MACE-MPA-0 (machine-learned potential) gives monoclinic Hf₂N₅NbTi₂ (#8) a softest optical mode frequency at q = 0 (negative if unstable) of 99.19 1/cm.
r²SCAN+D3(BJ) predicts that AlNbAs2Cl2 (P2/m) (at 4 GPa) has a lattice parameter a of 5.891 Å, a lattice constant b of 2.972 Å, a lattice parameter c of 6.562 Å, a calculated density of 4.970 g/cm3, an average nearest-neighbor distance of 2.510 Å and a smallest first-neighbour distance of aluminum of 2.524 Å.
PBEsol predicts that high tridymite (O₂Si) (uniaxially strained by +2.4% along [11-20], zero transverse strain) (remark: doubtful) has a hole conductivity effective mass (directional harmonic mean) of 1.473 m0.
PBEsol+D3 gives monoclinic AlGaTe₃ (#8) (remark: doubtful: it includes the strain energy of another functional's geometry) a ΔEf of -0.26 eV per atom.
As measured, Li3Sb (Fm-3m) has a smallest direct gap of 3.1 eV (film, optical). r²SCANh predicts that Li3Sb (Fm-3m) has a calculated minimum direct band gap of 3.549 eV.
PBEsol gives PbSiGe2 (P1) (P1 order with 58% unlike pairs) an average DOS within approximately ±0.4 eV of the Fermi level of 0.134 states/eV per atom.
MACE-MPA-0 (machine-learned potential) gives orthorhombic GaNbO₄ (#65) a ΔEf of -2.38 eV per atom.
SCAN predicts that trigonal As₃BGaIn (#156) has an average DOS within approximately ±0.2 eV of the Fermi level of 0.035 states/eV per atom.
PBEsol predicts that trigonal HfN₄Zr₃ (#164) (P = 8 GPa) has an average DOS within approximately ±0.4 eV of the Fermi level of 0.251 states/eV per atom.
In the lab, Sr2MnO4 (I4/mmm) shows a volume of 12.80 Å³/atom (diffraction). PBEsol predicts that Sr2MnO4 (I4/mmm) (remark: not the ground state) has a mean atomic volume of 12.6 A^3/atom.
When unstrained BrNa (rock-salt, Fm-3m) is measured, the band gap is 7.5 eV (approximate). HSE06@PBE gives B1 BrNa (biaxially strained by -1.2% in the (001) plane) a calculated bandgap energy of 5.36 eV.
PBEsol gives trigonal AlIn₂N₄Sc (#156) a calculated density of 5.342 g/cm3, an average nearest-neighbor distance of 2.036 Å, a lattice parameter a of 3.427 Å, a lattice parameter c of 10.93 Å and a ⟨dNN⟩ (Al site, 4-fold coordination) of 2.000 Å.
MACE-MPA-0 (machine-learned potential) gives trigonal CdS₃Se₃Zn₅ (#156) (sheared by +2.25% between the [1-100] and [11-20] axes) an E_strained − E_unstrained of 1.068 meV/atom and a shearing stress (τ) of 0.662 GPa.
PBE gives CsCl-type CsI (-3.6% biaxial strain parallel to (110), zero out-of-plane strain) an average nearest-neighbor distance of 3.899 Å, a smallest first-neighbour distance of iodine of 3.899 Å and a longest center-to-vertex distance in the I coordination polyhedron of 3.996 Å.
PBE+U predicts that monoclinic CrFLi₂O₂ (#12) has a mean atomic volume of 9.0 A^3/atom.
PBE gives Pb2HfTiO6 (I4/m) (+3% uniaxial strain along [100]) a mean atomic volume of 13.5 A^3/atom.
HSE06@PBE gives Al4SbPAs2 (Pm) (+0.75% uniaxial strain along [001]) a calculated minimum direct band gap of 1.313 eV.
Experimentally, GeTeZr (P4/nmm) has a density of 7.51 g/cm³ (tetragonal, directly measured, not X-ray) and a = 3.867, c = 8.579 Å (tetragonal ZrSiS-type (PbFCl-type), single crystal, 300 K, single-crystal X-ray diffraction). PBE predicts that tetragonal GeTeZr (#129) has a calculated density of 7.332 g/cm3, an average nearest-neighbor distance of 2.878 Å, a lattice parameter a of 3.895 Å, a lattice parameter c of 8.702 Å and a ⟨dNN⟩ (Ge site, 8-fold coordination) of 2.827 Å.
PBEsol gives tetragonal Cu₂S (#141) (+2.25% biaxial strain parallel to (001), zero out-of-plane strain) an average DOS within approximately ±0.2 eV of the Fermi level of 0.063 states/eV per atom and an avg. in-plane stress (+ = tension) of 4.104 GPa.
SevenNet-0 (machine-learned potential) predicts that hexagonal Al₃Sn₃Zr₁₀ (#189) has a Voigt–Reuss–Hill shear modulus of 31.11 GPa, a VRH Young's modulus of 84.24 GPa, an elastic stiffness c11 of 147.6 GPa, an elastic stiffness c12 of 85.11 GPa, an elastic stiffness c13 of 69.77 GPa and an elastic stiffness c33 of 126.9 GPa.
PET-OMat-S (machine-learned potential) predicts that MgMnTe2 (P-4m2) has a mean atomic volume of 33.2 A^3/atom.
PBEsol predicts that monoclinic AgAl₆Hf₄Zn (#12) has a ΔEf of -0.42 eV per atom.
PET-OMat-S (machine-learned potential) gives cubic Mn₂O₄Si (#227) (remark: not the ground state) a softest optical mode frequency at q = 0 (negative if unstable) of 103.1 1/cm.
PET-OMat-S (machine-learned potential) gives trigonal AlInN₃Sc (#156) (biaxially strained by -1% in the (0001) plane) a mean atomic volume of 10.8 A^3/atom.
SevenNet-l3i5 (machine-learned potential) gives trigonal MoN₂W (#164) (biaxially strained by +3.6% in the (0001) plane) an E_strained − E_unstrained of 36.95 meV/atom and an avg. in-plane stress (+ = tension) of 13.71 GPa.
PBE+D3(BJ) gives hexagonal B₂NP (#187) (P = 2 GPa) a change in cell volume of -6.326 %.
PBE gives trigonal As₂BaHgSr (#156) a calculated bandgap energy of 0.00 eV.
PBEsol predicts that BaSnS3 (P63/mmc) has a ΔEf of -1.09 eV per atom.
PET-OMat-S (machine-learned potential) predicts that trigonal C₂SiW (#156) (sheared by +3% between the [1-100] and [0001] axes) has an E_strained − E_unstrained of 1.440 meV/atom and a shearing stress (τ) of 1.016 GPa.
PET-OMat-S (machine-learned potential) predicts that monoclinic CoCu (#12) (ordered variant in R-3m) has a mean atomic volume of 11.3 A^3/atom.
PBE predicts that orthorhombic AsGaInSb (#25) has a longest center-to-vertex distance in the Ga coordination polyhedron of 2.680 Å.
HSEsol gives a nanosheet of PtS₂Se₂Sn (strained -1.2% along both in-plane axes) (remark: doubtful: it includes the strain energy of another functional's geometry) an E_strained − E_unstrained of -8.732 meV/atom.